First-principles data

| compound | space group | system | theory | remark | result | lab value |
|---|---|---|---|---|---|---|
| CuSbC2O6 | R-3 | - | GGA-PBEsol | - | hole mass (harmonic mean over directions) 2.496 m_e | - |
| RuV$_2$NbO$_8$ | Cm, monoclinic | +0.75% uniaxial strain along [001] | GGA-PBEsol | - | net magnetic moment 0.1 μB per atom | - |
| corundum-type Mg4Ta2O9 | P-3c1 | +1.2% biaxial strain in the (11-20) plane | r²SCAN+rVV10 | - | computed band gap 4.8 eV | - |
| 4H-Ge | P63/mmc | - | r2SCAN meta-GGA | doubtful: it includes the strain energy of another functional's geometry | energy relative to the P43212 structure -159.5 meV/atom | - |
| CdZn4SSe4 | Imm2 | - | GGA-PBE | - | lattice constant a 4.080 Å; lattice constant b 20.35 Å; lattice constant c 5.788 Å; density 4.989 g/cm³; mean distance to the nearest neighbour 2.454 Å | - |
| hexagonal gallium phosphide | - | -1.5% biaxial strain in the (0001) plane | GGA-PBEsol | without LO-TO splitting | highest zone-center phonon frequency 372 cm⁻¹ | unstrained GaP (F-43m): highest zone-centre phonon 364.8 cm⁻¹ (far-infrared ellipsometry) |
| titanium aluminide | P4/nmm, tetragonal | -1.5% uniaxial strain along [100], other dimensions held | vdW-DF-cx | - | computed band gap 0.0 eV | unstrained TiAl (phase not stated): band gap 0 eV (metallic, no gap) |
| TaNbN2 | P-6 | - | PET-OMAD-S (machine-learned potential) | - | volume 11 Å³ per atom | - |
| CuGaW$_2$O$_8$ | C2/c, monoclinic | - | r2SCAN meta-GGA | - | mean electron effective mass 1.82 electron masses | - |
| mu-Ta$_6$Co$_7$ | - | +6.75% shear strain between [11-20] and [1-100] | MACE-MPA-0 (machine-learned potential) | - | energy relative to the unstrained cell 16.09 meV/atom; shear stress 5.619 GPa | - |
| TiSSe | - | 2D slab, on the lattice of HfSSe | DFT-LDA | - | lowest optical phonon at the zone centre (negative if imaginary) 63.82 cm⁻¹ | - |
| bismuth antimonate | P2$_1$/c, monoclinic | -4.5% biaxial strain in the (001) plane, other dimensions held | SevenNet-l3i5+D3(BJ) (machine-learned potential) | - | energy relative to the unstrained cell 38.01 meV/atom; mean in-plane stress, positive in tension -9.337 GPa | - |
| face-centered cubic tantalum | - | - | optB86b-vdW | doubtful: the cell is unstable against strain in DFT | elastic constant C11 109.6 GPa; elastic constant C12 241.6 GPa; elastic constant C44 53.60 GPa | - |
| carbon dioxide | Ima2, orthorhombic | +1% biaxial strain in the (010) plane | PBE+D3(BJ) | - | volume 9 Å³ per atom | unstrained CO2 (Pa-3): volume 14.82 Å³/atom (150 K, diffraction) |
| Cd$_4$Pb$_2$S$_3$Se$_3$ | P3m1, trigonal | - | MACE-MPA-0 (machine-learned potential) | without LO-TO splitting | highest zone-center phonon frequency 250 cm⁻¹ | - |
| ThBi$_2$ | P4/nmm, tetragonal | at 1 GPa | r2SCAN meta-GGA | - | lattice constant a 4.524 Å; lattice constant c 9.314 Å; density 11.32 g/cm³; mean distance to the nearest neighbour 3.264 Å; shortest distance from Th to its first shell of neighbours 3.296 Å; longest distance from Th to its first shell of neighbours 3.440 Å | ThBi2 (P4/nmm) at ambient pressure: a = 4.492, c = 9.298 Å (diffraction) |